DFT results

Compound; Symmetry; Case; experimental value; Functional; Remark; Result
CdZnTe2; #115; uniaxially strained by +3% along [110]; -; PET-OMAD-S (machine-learned potential); -; "energy relative to the unstrained structure 2.738 meV/atom; uniaxial normal stress (compression negative) 0.962 GPa"
BaYLiS3; #11; -; -; DFT-LDA; -; calculated energy band gap 1.51 eV
Hf3V2C3N2; #139; -; -; r2SCAN meta-GGA; -; density of states N(E) averaged over approximately EF ± 0.2 eV 0.468 states/eV per atom
K4IrS4; #12; -; -; vdW-DF-cx; not the ground state; "density of states N(E) averaged over approximately EF ± 0.2 eV 0.554 states/eV per atom; spin polarization near the Fermi level -62.32 %; largest local magnetic moment (spin contribution) 1.111 μB"
Rh4AuSn3; #123; -; -; r2SCAN meta-GGA; -; density of states N(E) averaged over approximately EF ± 0.2 eV 0.393 states/eV per atom
Li2CaGeSe4; #121; keeping the Li2PbGeSe4 lattice; -; DFT (PBEsol); -; "modulus of rigidity (Hill average) 14.64 GPa; VRH-averaged elastic modulus E 38.31 GPa; C11 63.73 GPa; C12 14.78 GPa; C13 27.97 GPa"
V7Cr6; #166; -; -; MACE-MPA-0 (machine-learned potential); -; formation energy per atom 0.05 eV per atom
C16H16N2O4; #2; -; volume = 9.31 Å³/atom (296 K, diffraction); r2SCAN+D3(BJ); -; average volume per atom 9.0 Å^3/atom